compound	symmetry	case	theory	remark	result	measured
rock-salt PbTe	Fm-3m	-1.5% biaxial strain in the (110) plane	GW (G0W0 from PBE)	-	calculated direct band gap 1.077 eV	unstrained PbTe (rocksalt, Fm-3m): smallest direct gap = 0.32 eV (300 K)
rhombohedral Hf2Zr2GeO10	R-3m	-	DFT-PBEsol	-	formation enthalpy -2.99 eV per atom	-
gallium(III) nitride (GaN)	-	+2% biaxial strain in the (0001) plane	AM05	-	calculated direct band gap 1.671 eV	unstrained GaN (wurtzite, P63mc): band gap = 3.42 eV (300 K)
rock-salt gallium(III) arsenide	Fm-3m	-	GFN1-xTB (tight binding)	-	Voigt–Reuss–Hill shear modulus 19.28 GPa; Hill Young's modulus E_H 52.86 GPa; E − E_ZB 214.4 meV per atom	GaAs (F-43m): shear modulus = 46.6 GPa, Young's modulus = 117 GPa
rhombohedral NaCd4P3	R-3m	-	PBE0	-	calculated direct band gap 1.288 eV	-
monoclinic Pt2PdNiGe4	Pm	at 3 GPa	PET-OMat-S (machine-learned potential)	-	cell volume per atom 15.7 A^3/atom	-
monoclinic Sc2InAl3N6	C2/m	-	PET-OMat-S (machine-learned potential)	without LO-TO splitting	highest Γ-point phonon frequency 719 cm⁻¹	-
monoclinic WMoO6	P21/m	+1.5% biaxial strain in the (001) plane	rev-vdW-DF2	-	directionally averaged hole effective mass (harmonic mean) 1.786 m_0; E(ε) − E(0) 4.880 meV per atom; mean in-plane normal stress in the tension-positive convention 4.099 GPa	-
TaCr4C5	R-3m	spins alternating (11-20) planes	DFT-PBEsol	doubtful	net spin moment 0.00 μ_B/atom	-
orthorhombic GaAl2P3	Cmc21	Cmc21 order with 33% unlike pairs	DFT-PBE	-	density 2.871 g/cm^3; average nearest-neighbor distance 2.381 Å; unit-cell parameter a 3.888 Å; unit cell dimension b 20.18 Å; unit-cell edge length c 6.387 Å	-
rhombohedral Al4As3Sb	R3m	-	DFT (LDA)	-	calculated band gap 0.60 eV	-
hexagonal Na2MgSn	P63/mmc	+2% uniaxial strain along [0001]	MACE-MPA-0+D3(BJ) (machine-learned potential)	without LO-TO splitting	highest Γ-point phonon frequency 235 cm⁻¹	-
HfZr5N6	Pmmm	-	DFT-PBEsol	-	maximum first-shell Zr–neighbour separation r_max 2.303 Å	-
zinc-blende SnGe	-	+2.25% shear strain between [110] and [001]	GFN1-xTB (tight binding)	-	E(ε) − E(0) 1.052 meV per atom; shear stress 0.569 GPa	-
orthorhombic Cu3Co	Pmm2	-	DFT-PBEsol	without LO-TO splitting	highest Γ-point phonon frequency 275 cm⁻¹	-
hexagonal InCuGa2O4	P-6m2	+1.12% shear strain between [0001] and [11-20]	SevenNet-l3i5+D3(BJ) (machine-learned potential)	-	E(ε) − E(0) 0.096 meV per atom; shear stress 0.229 GPa	-